DFT results

pyrite-type ruthenium disulphide by HSE06 → calculated E_g^dir 2.40 eV [experimental value: smallest direct gap 1.85 eV]
zirconium tungstate (P2_13) by HSE06, corrected for spin-orbit coupling → calculated band gap E_g 5.23 eV [experimental value: optical gap 4.0 eV (at an unstated temperature)]
rhombohedral bismuth(III) selenide (R-3m) by LAK → volume per atom 31.9 Å³/atom [experimental value: volume 28.38 Å³/atom (diffraction)]
frohbergite (iron ditelluride) by revTPSS → volume per atom 20.5 Å³/atom [experimental value: volume 21.44 Å³/atom (diffraction)]
rhenium tetraboride (P6_3/mmc) by PET-MAD, Reuss's bound at 300 K, on a structure that the potential relaxed and DFT didn't → bulk modulus 252 GPa
MgFe2O4 (Imma) by r2SCAN → enthalpy of formation -2.09 eV per atom [experimental value: MgFe2O4 (Fd-3m): formation enthalpy -341.4 kcal/mol (298 K)]
cobalt antimonate (P4_2/mnm) by PBE0 → Debye characteristic temperature 586 K
cesium hydroxide (Cmc2_1) by PBEsol → lattice constant a 4.304 Å, b 11.115 Å, lattice parameter c 4.385 Å
haydeeite (Cu3Mg(OH)6Cl2) by RPBE → volume per atom 11.9 Å³/atom [experimental value: volume 10.88 Å³/atom (293 K, diffraction)]
GdB6 (Pm-3m) by PBE0 → enthalpy of formation -0.45 eV per atom
Ta4AlC3 MAX phase by r2SCAN (remark: without LO-TO splitting) → highest Γ-point phonon frequency 714 cm^-1 [experimental value: highest zone-centre phonon 685 cm⁻¹ (α, highest Raman-active mode, E1g, Raman spectroscopy)]
PrLuSe3 (praseodymium lutetium selenide) (Cmcm) by PBE → volume per atom 26.7 Å³/atom [experimental value: volume 25.67 Å³/atom (193 K, diffraction)]
TlCl (Pm-3m), on the r2SCAN+rVV10 structure by DD-RSH-CAM with spin-orbit coupling → calculated E_g^dir 3.04 eV [experimental value: smallest direct gap 3.41 eV (CsCl structure, 4.2 K, X6+ to X6-)]
CsGdCdSe3 (cesium gadolinium cadmium selenide) (Cmcm) by BEEF-vdW → volume per atom 34.1 Å³/atom [experimental value: volume 31.48 Å³/atom (153 K, diffraction)]
rock salt praseodymium arsenide by SCAN → volume per atom 28.1 Å³/atom [experimental value: volume 26.96 Å³/atom (diffraction)]
gamma-cuprous chloride by r2SCAN0 → enthalpy of formation -0.78 eV per atom [experimental value: formation enthalpy -32.5 kcal/mol (298 K)]
zinc-blende AlAs (F-43m) by vdW-DF2 → modulus of elasticity in shear (isotropic) 39.8 GPa, isotropic modulus of elasticity E 97.0 GPa, isotropic Poisson ratio ν 0.218, C11 94.7 GPa, C12 38.5 GPa, C13 38.5 GPa [experimental value: shear modulus 44 GPa, Young's modulus 116 GPa, Poisson's ratio 0.3 (zincblende), C11 120.2 GPa, C12 57.2 GPa (zinc blende, 300 K)]
BGSe (Pc) by r2SCANh → calculated band gap E_g 2.68 eV [experimental value: band gap 2.64 eV]
wurtzstannite copper cadmium germanium sulfide by optB86b-vdW → calculated band gap E_g 0.38 eV [experimental value: band gap 2.05 eV (orthorhombic)]
Ag7PbP3S12 (P2_1/c) by HSE06+D3 → calculated band gap E_g 2.65 eV [experimental value: Ag7PbP3S12 (monoclinic): band gap 2.09 eV]
livingstonite (HgSb4S8) by revPBE (remark: it relaxed far from the starting structure; of the electrons alone, at long wavelengths) → refractive index (RI) 2.26, linear birefringence 0.899
elpasolite CABB by HSE06+D3 → enthalpy of formation -1.26 eV per atom
α-sodium thioantimonate by HSE06 → lattice constant a 7.181 Å, lattice parameter c 7.343 Å [experimental value: a = 7.167, c = 7.299 Å (298 K, powder XRD)]
CsCl-type ScAl by r2SCAN+D3 → enthalpy of formation -0.48 eV per atom